{"compound": "NbRuP", "space_group": "Pnma", "method": "r²SCAN", "lattice constant a [Å]": 6.344, "lattice constant b [Å]": 3.718, "lattice constant c [Å]": 7.167, "density [g/cm³]": 8.839, "mean distance to the nearest neighbour [Å]": 2.447, "shortest distance between two atoms [Å]": 2.353}
{"compound": "Al3Ge2PdZr3", "space_group": "P31m", "system": "Si_Ge defect, sublattice concentration 1/6", "method": "r²SCAN", "lattice constant a [Å]": 6.786, "lattice constant c [Å]": 3.918, "mean distance from the doped site to its 9 nearest neighbours [Å]": 2.720, "change in volume per atom [%]": -0.656}
{"compound": "CePt2", "space_group": "Fd-3m", "method": "GGA-PBEsol", "lattice constant a [Å]": 7.644, "measured": "a = 7.723 Å (C15 Cu2Mg type)"}
{"compound": "ClMnS2Sb", "space_group": "Pnma", "system": "Se_S defect (5-fold site), sublattice concentration 1/16", "method": "r²SCAN", "remark": "not the ground state", "lattice constant a [Å]": 9.559, "lattice constant b [Å]": 3.821, "lattice constant c [Å]": 12.41, "mean distance from the doped site to its 5 nearest neighbours [Å]": 2.836, "change in volume per atom [%]": 0.684}
{"compound": "ordered Sn0.5Ge6.5C", "space_group": "Cm", "system": "Al_Ge defect (site 1 of 13), sublattice concentration 1/39", "method": "r²SCAN", "lattice constant a [Å]": 6.716, "lattice constant b [Å]": 3.879, "lattice constant c [Å]": 25.72, "mean distance from the doped site to its 4 nearest neighbours [Å]": 2.418, "change in volume per atom [%]": 0.042}
{"compound": "MgO4V2", "space_group": "Imma", "system": "N_O defect (next to 2 Mg and 2 V), sublattice concentration 1/16", "method": "r²SCAN", "lattice constant a [Å]": 5.842, "lattice constant b [Å]": 5.938, "lattice constant c [Å]": 8.453, "mean distance from the doped site to its 4 nearest neighbours [Å]": 2.017, "change in volume per atom [%]": -0.181}
{"compound": "At6Fr2LiY", "space_group": "I4/mmm", "system": "Br_At defect, sublattice concentration 1/18", "method": "r²SCAN", "remark": "doubtful: the k-mesh, or the interpolation on it, may be too coarse", "lattice constant a [Å]": 8.758, "lattice constant c [Å]": 12.31}
{"compound": "FeO4S", "space_group": "Pmn21", "method": "HSE06", "remark": "not the ground state", "lattice constant a [Å]": 6.018, "lattice constant b [Å]": 4.783, "lattice constant c [Å]": 4.719}
{"compound": "Ag3PSe4", "space_group": "Pmn21", "method": "r²SCAN", "lattice constant a [Å]": 7.957, "lattice constant b [Å]": 7.343, "lattice constant c [Å]": 6.675}
{"compound": "Ge3Sc5", "space_group": "P63/mcm", "method": "r²SCAN", "lattice constant a [Å]": 7.944, "lattice constant c [Å]": 5.908, "measured": "a = 7.94, c = 5.88 Å (hexagonal)"}
{"compound": "ordered GaTe0.125Se0.375S0.5", "space_group": "Pm", "system": "Br_S defect (site 1 of 4), sublattice concentration 1/8", "method": "r2SCAN+D3(BJ)", "lattice constant a [Å]": 6.457, "lattice constant b [Å]": 3.737, "lattice constant c [Å]": 15.95, "mean distance from the doped site to its 3 nearest neighbours [Å]": 2.732, "change in volume per atom [%]": 1.317}
{"compound": "AgInSeTe", "space_group": "R3m", "system": "As_Te defect, sublattice concentration 1/7", "method": "r²SCAN", "lattice constant a [Å]": 4.442, "lattice constant c [Å]": 21.61, "mean distance from the doped site to its 4 nearest neighbours [Å]": 2.498, "change in volume per atom [%]": -1.809}
{"compound": "TaSi2", "space_group": "P3212", "system": "La substituting for Ta, 1 in 9", "method": "r²SCAN", "lattice constant a [Å]": 4.852, "lattice constant c [Å]": 6.711, "mean distance from the doped site to its 10 nearest neighbours [Å]": 2.875, "change in volume per atom [%]": 5.456}
{"compound": "BaSr2Zn", "space_group": "P4mm", "method": "r²SCAN", "lattice constant a [Å]": 4.101, "lattice constant c [Å]": 10.54}
{"compound": "Ba2IrO4", "space_group": "I4/mmm", "method": "r²SCAN", "lattice constant a [Å]": 4.025, "lattice constant c [Å]": 13.34, "density [g/cm³]": 8.154, "mean distance to the nearest neighbour [Å]": 2.216, "mean distance from Ba to its 9 nearest neighbours [Å]": 2.804, "measured": "a = 4.03, c = 13.333 Å (K2NiF4-type layered perovskite, tetragonal)"}
{"compound": "palmierite-type Ba3O8V2", "method": "HSE06", "lattice constant a [Å]": 5.808, "lattice constant c [Å]": 21.25, "density [g/cm³]": 5.151, "mean distance to the nearest neighbour [Å]": 1.920, "mean distance from Ba to its 6 nearest neighbours [Å]": 2.808, "measured": "a = 5.791, c = 21.321 Å (diffraction), density = 5.14 g/cm³ (hexagonal, 298 K)"}
{"compound": "Mg3BN3", "space_group": "P4/mmm", "system": "Mn substituting for Mg (5-fold site), 1 in 24", "method": "r²SCAN", "lattice constant a [Å]": 3.088, "lattice constant c [Å]": 7.825, "mean distance from the doped site to its 5 nearest neighbours [Å]": 2.228, "change in volume per atom [%]": -0.041}
{"compound": "Al2GaN3", "space_group": "C2/m", "method": "HSE06", "lattice constant a [Å]": 12.61, "lattice constant b [Å]": 2.894, "lattice constant c [Å]": 5.794}
{"compound": "Ba3CaSr3", "space_group": "P63/m", "system": "Na_Ca defect, 25% Na substitution", "method": "r²SCAN", "lattice constant a [Å]": 11.53, "lattice constant c [Å]": 7.103, "mean distance from the doped site to its 12 nearest neighbours [Å]": 4.312, "change in volume per atom [%]": 0.161}
{"compound": "BNaO4Ti", "space_group": "I-4", "system": "Cd_Na defect, sublattice concentration 1/5", "method": "HSE06", "lattice constant a [Å]": 4.974, "lattice constant c [Å]": 7.321, "mean distance from the doped site to its 4 nearest neighbours [Å]": 2.553, "change in volume per atom [%]": 2.129}
{"compound": "BaCuPt", "space_group": "P-6m2", "method": "r²SCAN", "lattice constant a [Å]": 4.357, "lattice constant c [Å]": 4.500}
{"compound": "Ca2NiPt3Si4", "space_group": "P-4m2", "method": "r²SCAN", "lattice constant a [Å]": 4.131, "lattice constant c [Å]": 9.895}
{"compound": "GeNi3PtSi3", "space_group": "R3", "system": "Al_Ge defect, sublattice concentration 1/4", "method": "r²SCAN", "lattice constant a [Å]": 6.485, "lattice constant c [Å]": 8.125, "mean distance from the doped site to its 13 nearest neighbours [Å]": 2.650, "change in volume per atom [%]": -0.712}
{"compound": "Ge2Te3", "space_group": "P-31m", "method": "r2SCAN+rVV10", "lattice constant a [Å]": 6.938, "lattice constant c [Å]": 7.084, "density [g/cm³]": 5.939, "mean distance to the nearest neighbour [Å]": 2.615, "mean spacing of the layers [Å]": 7.084}
{"compound": "AsAuC2Ti4", "space_group": "P-6m2", "method": "r²SCAN", "lattice constant a [Å]": 3.132, "lattice constant c [Å]": 12.78, "density [g/cm³]": 7.456, "mean distance to the nearest neighbour [Å]": 2.288, "shortest distance between two atoms [Å]": 2.135}
{"compound": "MgZrZn2", "system": "(110) film, about 9 Å thick", "method": "GGA-PBEsol", "lattice constant a [Å]": 4.394, "lattice constant b [Å]": 7.181, "mean distance to the nearest neighbour [Å]": 2.787, "height between the outermost atoms [Å]": 7.141}
{"compound": "CoNi2Ti", "space_group": "P4/mmm", "system": "Al_Co defect, sublattice concentration 1/8", "method": "GGA-PBEsol", "lattice constant a [Å]": 3.541, "lattice constant c [Å]": 3.605, "mean distance from the doped site to its 12 nearest neighbours [Å]": 2.556, "change in volume per atom [%]": 1.076}
{"compound": "CsFe2P2", "space_group": "I4/mmm", "method": "GGA-PBEsol", "lattice constant a [Å]": 3.759, "lattice constant c [Å]": 13.92, "density [g/cm³]": 5.175, "mean distance to the nearest neighbour [Å]": 2.449, "mean distance from P to its 4 nearest neighbours [Å]": 2.164}
{"compound": "AlGe2MgY", "space_group": "P3m1", "system": "Li_Mg defect, 11.1% Li substitution", "method": "r²SCAN", "lattice constant a [Å]": 4.251, "lattice constant c [Å]": 6.919, "mean distance from the doped site to its 7 nearest neighbours [Å]": 2.747, "change in volume per atom [%]": -0.465}
{"compound": "cubic BaO3Zr", "space_group": "Pm-3m", "method": "r²SCAN", "lattice constant a [Å]": 4.206, "measured": "a = 4.185 Å (cubic)"}
{"compound": "Ga3NPAs", "space_group": "P3m1", "system": "Sb substituting for As (site 1 of 2), 1 in 8", "method": "r²SCAN", "lattice constant a [Å]": 3.713, "lattice constant c [Å]": 18.25, "mean distance from the doped site to its 4 nearest neighbours [Å]": 2.524, "change in volume per atom [%]": 1.321}
{"compound": "Pt3S3Se7Sn2", "space_group": "P3m1", "method": "r2SCAN+rVV10", "lattice constant a [Å]": 3.714, "lattice constant c [Å]": 27.85}